Computed values

ordered Zr0.5Ti0.5Si [Pmn2_1, orthorhombic], +0.5% biaxial strain in the (001) plane | PBE | average volume per atom: 16.5 Å^3/atom
Ga5BN4P2 [P3m1, trigonal] | optB88-vdW | average volume per atom: 13.3 Å^3/atom
Cs2CdS2O6 [R-3m, rhombohedral], at 6 GPa | MACE-MPA-0+D3(BJ) (machine-learned potential) | average volume per atom: 16.2 Å^3/atom
CdZnO2 [P3m1] | MACE-MPA-0 (machine-learned potential) | average volume per atom: 14.6 Å^3/atom
Cr2S3 [R-3, rhombohedral], +1.6% uniaxial strain along [0001] | LDA | average volume per atom: 14.9 Å^3/atom
GaInAsSb [P3m1, trigonal] | PBE | average volume per atom: 29.9 Å^3/atom
TaNb2P3 [I4/mmm] | LAK | average volume per atom: 16.6 Å^3/atom
GeTiO3 [R-3, rhombohedral] | rev-vdW-DF2 | average volume per atom: 14.2 Å^3/atom
NaLiGa2Se4 [C222_1, orthorhombic] | PET-OMat-S (machine-learned potential) | average volume per atom: 27.0 Å^3/atom
rock-salt CdTe [Fm-3m] | PBEsol | average volume per atom: 26.8 Å^3/atom [measured: CdTe (F-43m): volume 34.01 Å³/atom (diffraction)]
ordered Cu3Sn0.5Si0.5 [Pmm2, orthorhombic], +1.2% uniaxial strain along [010] | AM05 | average volume per atom: 12.8 Å^3/atom
Au3Se2 [P-421m] | PET-OMat-S (machine-learned potential) | average volume per atom: 23.3 Å^3/atom
LaRh3Si2 [P6/mmm, hexagonal] | LDA | average volume per atom: 16.1 Å^3/atom
RbGeBr2I [P4/mmm] | PBE+D3(BJ)-ATM | average volume per atom: 35.3 Å^3/atom
TaVP2 [C2, monoclinic] | PET-OMAD-S (machine-learned potential) | average volume per atom: 14.3 Å^3/atom
CsGeI2Br [P4/mmm, tetragonal] | SCAN | average volume per atom: 39.3 Å^3/atom